{"compound": "Hf1 O8 Ti2 V1", "space_group": "P2", "method": "GGA-PBEsol", "E_form [eV atom⁻¹]": -3.1}
{"compound": "As2 In3 P1", "space_group": "P3m1", "system": "(112̄0)-oriented surface, 8.6 Å film", "method": "PBE+D3(BJ)", "remark": "doubtful: it includes the strain energy of another functional's geometry", "surface energy [J m⁻²]": 0.7}
{"compound": "Hf1 Se3 Te1 Zr1", "space_group": "Pm", "method": "GGA-PBEsol", "remark": "doubtful: it includes the strain energy of another functional's geometry", "E_form [eV atom⁻¹]": -1.2}
{"compound": "Al4 Ga1 Sb5", "space_group": "R3m", "system": "(112̄0)-oriented surface, 4.4 Å film", "method": "GGA-PBEsol", "CBM depth below vacuum [eV]": 3.8}
{"compound": "Ni3Cd2Sn2", "space_group": "C2/m", "system": "(110) surface, 11.6 Å film", "method": "GGA-PBE", "surface energy [J m⁻²]": 1.0}
{"compound": "Mo1 S6 Ti1 W1", "space_group": "P3m1", "method": "rev-vdW-DF2", "DOS within ~0.4 eV of E_F [states/eV per atom]": 0.198}
{"compound": "GaN", "space_group": "P63mc", "system": "neutral N vacancy, under +3.6% of biaxial strain in the (0001) plane, 36-atom cell", "expt.": "undoped GaN (P63mc): band gap = 3.36 eV (bulk)", "method": "DFT-LDA", "calculated largest gap near E_F [eV]": 1.836, "calculated occupied-unoccupied gap [eV]": 0.000}
{"compound": "MnFePtNi5", "space_group": "Immm", "method": "GGA-PBEsol", "unit cell dimension a [Å]": 5.065, "b [Å]": 5.067, "length of lattice vector c [Å]": 7.130}
{"compound": "Os1 Sb1 Se1", "space_group": "P2₁/c", "system": "(010)-oriented surface, 9.5 Å film", "method": "GGA-PBEsol", "work function Φ [eV]": 4.7}
{"compound": "B2 Ba1 Cu1 O5", "space_group": "C2", "system": "neutral interstitial O (Oᵢ), 27-atom cell", "method": "GGA-PBE", "total spin magnetic moment of the cell [Bohr magnetons]": 1, "highest spin moment of any atom [Bohr magnetons]": 0.469}
{"compound": "Cd1 Ge2 Sn1 Te2", "space_group": "R3m", "system": "atomically thin sheet, 2 layers", "method": "DFT-LDA", "remark": "doubtful", "work function Φ [eV]": 5.7}
{"compound": "Si1 Ti1", "system": "(100) slab, about 10 Å thick, with Cu for the outermost Si", "method": "WC", "magnetic moment [μB per atom]": 0.1}
{"compound": "Mo3 N2 Ti1", "space_group": "Imm2", "method": "GGA-PBEsol", "mean atomic volume [A^3/atom]": 12}
{"compound": "Hf1 N3 V1 Zr1", "space_group": "P3m1", "method": "GGA-PBE", "remark": "doubtful", "elastic stiffness coefficient c33 [GPa]": 419.9, "elastic stiffness coefficient c44 [GPa]": 183.3, "Poisson's ratio (Hill)": 0.255, "polycrystalline P-wave velocity [km/s]": 7.059, "polycrystalline transverse sound velocity [km/s]": 4.048, "θ_D from the mean sound velocity [K]": 603.6}
{"compound": "Al2O3", "space_group": "R3m", "system": "Ga substituting for Al (5-fold site), 1 in 14", "expt.": "undoped Al2O3 (phase not stated): band gap = 8.7 eV", "method": "HSE06@PBE", "calculated largest gap near E_F [eV]": 5.769, "calculated occupied-unoccupied gap [eV]": 5.769}
{"compound": "In2AlGaSb4", "space_group": "I-4", "method": "PBE+D3(BJ)", "mean atomic volume [A^3/atom]": 32}
{"compound": "Al2 As1 In1 P2", "space_group": "P3m1", "system": "(112̄0)-oriented surface, 10.0 Å film", "method": "r2SCAN meta-GGA", "CBM depth below vacuum [eV]": 4.4}
{"compound": "lacunar spinel GaNb₄Se₈", "system": "(001)-oriented surface, 5.2 Å film", "method": "GGA-PBEsol", "surface energy [J m⁻²]": 0.5}
{"compound": "1T-TiSe₂", "system": "neutral Se vacancy (V_Se), 27-atom cell, Ti-rich", "method": "r2SCAN+D3(BJ)-ATM", "E_f [eV]": 0.3}
{"compound": "Ga4Sb3P", "space_group": "P-43m", "method": "PET-MAD-S 1.6 (machine-learned potential)", "incompressibility [GPa]": 54}
{"compound": "B1 Ca3 N3", "space_group": "P4/mmm", "system": "neutral N vacancy (V_N) (5-fold site), 28-atom cell", "method": "GGA-PBEsol", "highest spin moment of any atom [Bohr magnetons]": 0.053}
{"compound": "SnSiGe2", "space_group": "R3m", "system": "neutral Sn vacancy, 28-atom cell, from the pure elements", "method": "DFT-LDA", "remark": "doubtful: it includes the strain energy of another functional's geometry", "E_f [eV]": 2.5}
{"compound": "Bi2 Fe1 O6 Sc1", "space_group": "R3", "system": "neutral antisite Fe on the Bi sublattice (Fe_Bi) (site 2 of 2), 30-atom cell", "method": "r2SCAN meta-GGA", "remark": "not the ground state", "calculated largest gap near E_F [eV]": 1.410, "calculated occupied-unoccupied gap [eV]": 1.410}
{"compound": "C2/c FeSiO₃ clinopyroxene", "system": "(001)-oriented surface, 7.5 Å film", "method": "GGA-PBE", "magnetic moment [μB per atom]": 0.8}
{"compound": "CsCl-type ZrRu", "system": "(110)-oriented surface, 9.1 Å film", "method": "GGA-PBE", "DOS within ~0.2 eV of E_F [states/eV per atom]": 0.769}
{"compound": "Ag1 Ca1 Ge1 Y1", "space_group": "C2/m", "system": "(100)-oriented surface, 5.5 Å film", "method": "GGA-PBE", "remark": "doubtful: the k-mesh, or the interpolation on it, may be too coarse", "work function Φ [eV]": 2.9}
{"compound": "PdAg3", "space_group": "P-6m2", "system": "(11-20) surface, 4.2 Å film", "method": "EAM (force field)", "surface energy [J m⁻²]": 1.2}
{"compound": "Mg1 Nb1 O6 Ta1", "space_group": "P4̄2₁m", "system": "(100)-oriented surface, 7.1 Å film", "method": "GGA-PBEsol", "surface energy [J m⁻²]": 1.1}
{"compound": "Cl1 F1 Ti1", "space_group": "P6₃/mmc", "system": "(112̄0)-oriented surface, 4.0 Å film", "method": "SevenNet-0 (machine-learned potential)", "surface energy [J m⁻²]": 0.2}
{"compound": "rocksalt ZrC", "space_group": "Fm3̄m", "system": "(001)-oriented surface, 18.8 Å film", "expt.": "ZrC (Fm-3m): work function = 3.5 eV", "method": "GGA-PBEsol", "work function Φ [eV]": 4.1}
{"compound": "Ba1 Bi1 Cl1 O2", "space_group": "Cmcm", "method": "WC", "mean atomic volume [A^3/atom]": 22}
{"compound": "C6 Hf5 Sn1", "space_group": "P6̄2m", "method": "PET-MAD-S 1.6 (machine-learned potential)", "θ_D from the mean sound velocity [K]": 424.7}